{"formula": "C2H4N4", "sg": "P21/c", "xc": "evGW0@PBEsol", "computed band gap [eV]": 7.66}
{"formula": "HfV3O6", "sg": "R-3", "case": "-1.6% biaxial strain in the (0001) plane", "xc": "DFT-HSE06", "computed band gap [eV]": 2.43}
{"formula": "LiFeSe2", "sg": "I-42d", "xc": "DFT-HSE06", "remark": "not the ground state", "computed band gap [eV]": 0.00}
{"formula": "NbCo4Al3", "sg": "I4/mmm", "case": "-2% biaxial strain in the (001) plane", "xc": "DFT-PBEsol", "computed band gap [eV]": 0.00}
{"formula": "Sr2SnO4", "sg": "Fddd", "experiment": "Sr2SnO4 (Cmce): optical gap = 4.6 eV (roughly, at an unstated temperature, by optical absorption)", "xc": "AM05", "computed band gap [eV]": 2.56}
{"formula": "BaCaBiBr", "sg": "R-3m", "case": "in the BaCaSbBr lattice", "xc": "DD-r2SCANH", "computed band gap [eV]": 2.96}
{"formula": "CoNi7Si2", "sg": "I4/mmm", "xc": "MS0", "remark": "not the ground state", "computed band gap [eV]": 0.00}
{"formula": "La3RuSn", "sg": "Pm-3m", "case": "1 GPa", "xc": "LDA+SOC", "computed band gap [eV]": 0.00}
{"formula": "SnPb7Se4Te4", "sg": "Pm", "case": "-1.6% isotropic strain within the (010) plane", "xc": "DFT-HSE06", "computed band gap [eV]": 0.50}
{"formula": "YSbSe3", "sg": "Cc", "case": "in the BiSbSe3 lattice", "xc": "HSEsol", "computed band gap [eV]": 0.82}
{"formula": "RbKZnS", "sg": "F-43m", "xc": "DD-r2SCANH", "computed band gap [eV]": 3.01}
{"formula": "CI4", "sg": "I-42m", "xc": "HSE06+D3", "computed band gap [eV]": 2.17}
{"formula": "GaAlNBi", "sg": "Pmn21", "xc": "DFT-HSE06", "computed band gap [eV]": 0.00}
{"formula": "Cs2PtI6", "sg": "Fm-3m", "case": "-0.75% biaxial strain in the (111) plane", "experiment": "unstrained Cs2PtI6 (Fm-3m): optical gap = 1.3 eV (powder, UV-vis-NIR with integrating sphere)", "xc": "DFT-r2SCAN", "computed band gap [eV]": 0.71}
{"formula": "Zr2RhCu3Al2", "sg": "P3m1", "xc": "DFT-HSE06", "computed band gap [eV]": 0.00}
{"formula": "TiCo3B2", "sg": "P6/mmm", "xc": "DFT-HSE06", "computed band gap [eV]": 0.00}
{"formula": "BaAg2ZrTeS2Se", "sg": "P1", "xc": "B3LYP", "computed band gap [eV]": 2.55}
{"formula": "CsLiOsO4", "sg": "I-4", "xc": "DFT-HSE06", "computed band gap [eV]": 2.16}
{"formula": "Rh4Ga3Ge", "sg": "R3", "xc": "WC", "computed band gap [eV]": 0.00}
{"formula": "ordered Sr0.75Ca0.25Se", "sg": "Pm-3m", "case": "shear strain of +3.38% between the [110] and [001] directions", "xc": "GW (G0W0 from PBE)", "computed band gap [eV]": 3.35}
{"formula": "ordered Zn0.75Hg0.25S", "sg": "Pmm2", "xc": "DFT-r2SCAN", "computed band gap [eV]": 1.59}
{"formula": "CsWSO6", "sg": "P312", "xc": "DFT-PBEsol", "computed band gap [eV]": 0.00}
{"formula": "WCo7", "sg": "Fm-3m", "case": "-1% biaxial strain in the (001) plane", "xc": "DFT-PBEsol", "computed band gap [eV]": 0.00}
{"formula": "Pd2Ni3GeSi3", "sg": "Amm2", "case": "shear strain of +1.2% between the [010] and [100] directions", "xc": "DFT-r2SCAN", "computed band gap [eV]": 0.00}